Sr2TeCl2 [R-3m]
functional: vdW-DF-cx
m$_{h}$* (harmonic average over directions): 0.664 m_0
Hill shear modulus: 13.65 GPa
VRH-averaged elastic modulus E: 35.29 GPa
C11: 61.52 GPa
C12: 20.66 GPa

KVSe2 [P63/mmc]
functional: SG4
m$_{h}$* (harmonic average over directions): 0.930 m_0
Hill shear modulus: 40.82 GPa
VRH-averaged elastic modulus E: 100.2 GPa
C11: 112.8 GPa
C12: 38.54 GPa

C$_{6}$H$_{8}$B$_{2}$Te$_{4}$ [P$\bar{1}$, triclinic]
functional: rVV10
m$_{h}$* (harmonic average over directions): 1.121 m_0

CCl4 [Cmc21]
functional: optB88-vdW
m$_{h}$* (harmonic average over directions): 1.633 m_0

Al$_{4}$SnSb$_{2}$Se [I$\bar{4}$2m, tetragonal]
functional: PBEsol
m$_{h}$* (harmonic average over directions): 0.220 m_0
Hill shear modulus: 26.75 GPa
VRH-averaged elastic modulus E: 68.46 GPa
C11: 75.87 GPa
C12: 41.06 GPa

GdAgOTe [P4/nmm]
functional: HSE06
remark: doubtful
m$_{h}$* (harmonic average over directions): 0.434 m_0

tetragonal CaTiO3 [I4/mcm], +2.4% uniaxial strain along [100], other dimensions held
functional: HSE06
remark: doubtful
m$_{h}$* (harmonic average over directions): 1.710 m_0

Mg$_{2}$Be$_{2}$Zn$_{3}$S$_{7}$ [Cm, monoclinic]
functional: PBEsol
m$_{h}$* (harmonic average over directions): 0.557 m_0

C5N4 [R3c], +4.5% shear strain between [1-100] and [11-20]
functional: SCAN+rVV10
remark: doubtful
m$_{h}$* (harmonic average over directions): 3.153 m_0

gaspéite (nickelous carbonate)
functional: r²SCAN
remark: not the ground state
m$_{h}$* (harmonic average over directions): 1.719 m_0
highest spin magnetic moment among all atomic sites: 1.704 μB
measured: ordered moment = 1.9 μB (for Ni, at 4.5 K, by neutron diffraction, on a powder)

rock-salt ZnO [Fm-3m], -1.5% uniaxial strain along [111], other dimensions held
functional: PBEsol
remark: doubtful
m$_{h}$* (harmonic average over directions): 0.741 m_0
measured: unstrained ZnO (wurtzite, P63mc): hole mass = 0.59 m_e

ordered Sn$_{0.75}$Ge$_{0.25}$O$_{2}$ [Pmmm, orthorhombic], +1% biaxial strain in (010), no Poisson relaxation
functional: mBJ
m$_{h}$* (harmonic average over directions): 2.140 m_0

CS$_{2}$ (carbon bisulfide) [P4$_{2}$/mnm, tetragonal]
functional: rVV10
remark: doubtful
m$_{h}$* (harmonic average over directions): 1.076 m_0

ordered BaI$_{1.5}$Br$_{0.5}$ [P$\bar{3}$m1, trigonal]
functional: r²SCAN
m$_{h}$* (harmonic average over directions): 0.794 m_0

GeH$_{2}$F$_{2}$ [C2/m, monoclinic]
functional: MS2
remark: doubtful
m$_{h}$* (harmonic average over directions): 2.280 m_0

Pb$_{3}$CdSe$_{4}$ [I4/mmm, tetragonal]
functional: LAK
m$_{h}$* (harmonic average over directions): 0.171 m_0

PtSn3S6Se2 [C2]
functional: LDA
m$_{h}$* (harmonic average over directions): 0.921 m_0

Cd$_{3}$Zn$_{5}$S$_{4}$Se$_{4}$ [P3m1, trigonal], under an applied pressure of 4 GPa
functional: PBEsol
m$_{h}$* (harmonic average over directions): 0.350 m_0

MgAg$_{2}$GeSe$_{4}$ [P1, triclinic]
functional: r²SCAN
m$_{h}$* (harmonic average over directions): 0.348 m_0
median optical excitation energy: 4.492 eV
ΔE vs. I$\bar{4}$ order: 20.20 meV/atom

H$_{4}$GeNI$_{3}$ [R3, rhombohedral]
functional: LDA
remark: doubtful: it relaxed to a cell whose proportions differ from the given one's by over 8%
m$_{h}$* (harmonic average over directions): 0.110 m_0

UCdO$_{4}$ [R$\bar{3}$m, rhombohedral], +4.5% biaxial strain in (0001), no Poisson relaxation
functional: r²SCAN
m$_{h}$* (harmonic average over directions): 2.179 m_0
strain energy per atom: 52.60 meV/atom
average in-plane normal stress (+ tensile, − compressive): 12.82 GPa

rhombohedral perovskite potassium metaniobate, +2.25% shear, axes [11$\bar{2}$0] and [1$\bar{1}$00]
functional: PBEsol
remark: doubtful
m$_{h}$* (harmonic average over directions): 1.524 m_0

ZnHfS$_{3}$ [R$\bar{3}$, rhombohedral], under an applied pressure of 6 GPa
functional: r²SCAN
m$_{h}$* (harmonic average over directions): 0.572 m_0

CsScS$_{2}$ [P6$_{3}$/mmc, hexagonal], under an applied pressure of 1.5 GPa
functional: r2SCAN+SOC
m$_{h}$* (harmonic average over directions): 0.668 m_0

Ca2AlNS2 [Cmc21]
functional: PBEsol
m$_{h}$* (harmonic average over directions): 1.821 m_0

rhombohedral elemental selenium [R$\bar{3}$, rhombohedral], under an applied pressure of 1.5 GPa
functional: rev-vdW-DF2
remark: doubtful
m$_{h}$* (harmonic average over directions): 0.269 m_0
measured: Se (trigonal, P3121) at ambient pressure: hole mass = 1.4 m_e (density-of-states)

PbNi2Br6 [P-31m]
functional: SCAN
m$_{h}$* (harmonic average over directions): 2.248 m_0
highest spin magnetic moment among all atomic sites: 1.564 μB

BaAl2In2O7 [P63/m], at 4.5 GPa
functional: r2SCAN+rVV10
remark: doubtful
m$_{h}$* (harmonic average over directions): 1.908 m_0

Pb$_{2}$LiCuS$_{2}$F$_{2}$ [P$\bar{4}$m2, tetragonal], (001) in-plane biaxial strain of -3.6%
functional: PBEsol
m$_{h}$* (harmonic average over directions): 0.861 m_0
strain energy per atom: 15.24 meV/atom
average in-plane normal stress (+ tensile, − compressive): -4.020 GPa

CuAs$_{2}$O$_{4}$ (copper(II) metaarsenite) [P4$_{2}$/mbc, tetragonal], (110) in-plane biaxial strain of -0.75%
functional: rev-vdW-DF2
remark: doubtful
m$_{h}$* (harmonic average over directions): 3.070 m_0

CdMnSe$_{2}$ [Cm, monoclinic], (001) in-plane biaxial strain of -0.8%
functional: r²SCAN
remark: doubtful
m$_{h}$* (harmonic average over directions): 0.439 m_0

InSbS2 [R3m], +1.5% biaxial strain in the (0001) plane, other dimensions held
functional: rVV10
m$_{h}$* (harmonic average over directions): 0.325 m_0
strain energy per atom: 3.214 meV/atom
average in-plane normal stress (+ tensile, − compressive): 1.263 GPa